First-principles data

| crystal | symmetry | functional | result | expt. |
|---|---|---|---|---|
| Li6GeBr8 | Fm-3m | HSE06 | calculated minimum vertical gap between the valence and conduction bands 4.21 eV; calculated electronic band gap Eg with SOC included 3.92 eV | - |
| MnSrTlCl6 | No. 147 | HSE06 | calculated minimum vertical gap between the valence and conduction bands 1.75 eV; calculated electronic band gap Eg with SOC included 1.65 eV | - |
| U2Tl2LiS6 | No. 12 | HSE06 | calculated minimum vertical gap between the valence and conduction bands 0.65 eV | - |
| IrTlTeO6 | No. 74 | r²SCAN | calculated minimum vertical gap between the valence and conduction bands 0.30 eV; calculated electronic band gap Eg with SOC included 0.28 eV | - |
| Rb2CsI2Br | No. 139 | HSE06 | calculated minimum vertical gap between the valence and conduction bands 4.92 eV; calculated electronic band gap Eg with SOC included 4.59 eV; calculated minimum direct band gap with spin-orbit coupling 4.59 eV | - |
| MnSbSe2Br | Pnma | HSE06 | calculated minimum vertical gap between the valence and conduction bands 2.28 eV; calculated electronic band gap Eg with SOC included 1.96 eV | - |
| MnY2BaS5 | No. 140 | HSE06 | calculated minimum vertical gap between the valence and conduction bands 2.09 eV | - |
| Ce2OCl3 | No. 12 | HSE06 | calculated minimum vertical gap between the valence and conduction bands 1.79 eV | - |
| CuMgTiP3O12 | No. 161 | HSE06 | calculated minimum vertical gap between the valence and conduction bands 2.42 eV | - |
| PaNaOS2 | No. 63 | r²SCAN | calculated minimum vertical gap between the valence and conduction bands 1.26 eV; calculated electronic band gap Eg with SOC included 1.17 eV | - |
| TaAm3NaO6 | No. 167 | r²SCAN | calculated minimum vertical gap between the valence and conduction bands 0.63 eV; calculated electronic band gap Eg with SOC included 0.27 eV | - |
| Tl2SeS2 | Cmc21 | HSE06 | calculated minimum vertical gap between the valence and conduction bands 1.37 eV; calculated electronic band gap Eg with SOC included 1.11 eV; calculated minimum direct band gap with spin-orbit coupling 1.28 eV | - |
| C16H19NO2 | No. 4 | HSE06 | calculated minimum vertical gap between the valence and conduction bands 4.92 eV; calculated electronic band gap Eg with SOC included 4.92 eV | - |
| NpRb2Cl4F2 | No. 12 | HSE06 | calculated minimum vertical gap between the valence and conduction bands 3.83 eV | - |
| Cs2SeBr2Cl4 | I4/mmm | HSE06 | calculated minimum vertical gap between the valence and conduction bands 3.12 eV; calculated electronic band gap Eg with SOC included 2.68 eV | - |
| Co2NiSiO4 | No. 8 | r2SCAN+U | calculated minimum vertical gap between the valence and conduction bands 1.59 eV | - |
| NiNa2RbO2 | No. 139 | HSE06 | calculated minimum vertical gap between the valence and conduction bands 3.02 eV | - |
| PdCeCl6 | No. 2 | HSE06 | calculated minimum vertical gap between the valence and conduction bands 1.95 eV; calculated electronic band gap Eg with SOC included 1.86 eV | - |
| BiSrS2F | No. 129 | GW (G₀W₀@r2SCAN) | calculated minimum vertical gap between the valence and conduction bands 1.41 eV; VBM quasiparticle weight Z 0.75; quasiparticle weight at the conduction band minimum 0.77; calculated electronic band gap Eg with SOC included 0.90 eV; calculated minimum direct band gap with spin-orbit coupling 0.90 eV | optical gap 1.07 eV (at an unstated temperature, by optical absorption, on a powder), band gap 1.07 eV (tetragonal layered, powder, optical absorption) |
| IrPSe | No. 29 | HSE06 | calculated minimum vertical gap between the valence and conduction bands 2.85 eV; calculated electronic band gap Eg with SOC included 2.04 eV; calculated minimum direct band gap with spin-orbit coupling 2.72 eV | - |
| MoPaBi2O8 | No. 65 | HSE06 | calculated minimum vertical gap between the valence and conduction bands 1.98 eV | - |
| Sn2Pt2TiZr | No. 6 | HSE06 | calculated minimum vertical gap between the valence and conduction bands 1.29 eV; calculated electronic band gap Eg with SOC included 1.21 eV; calculated minimum direct band gap with spin-orbit coupling 1.22 eV | - |
| PuTlNaCl6 | No. 163 | HSE06 | calculated minimum vertical gap between the valence and conduction bands 1.98 eV | - |
| C13SbN2H11Br2 | No. 8 | HSE06 | calculated minimum vertical gap between the valence and conduction bands 2.98 eV; calculated electronic band gap Eg with SOC included 2.85 eV; calculated minimum direct band gap with spin-orbit coupling 2.95 eV | - |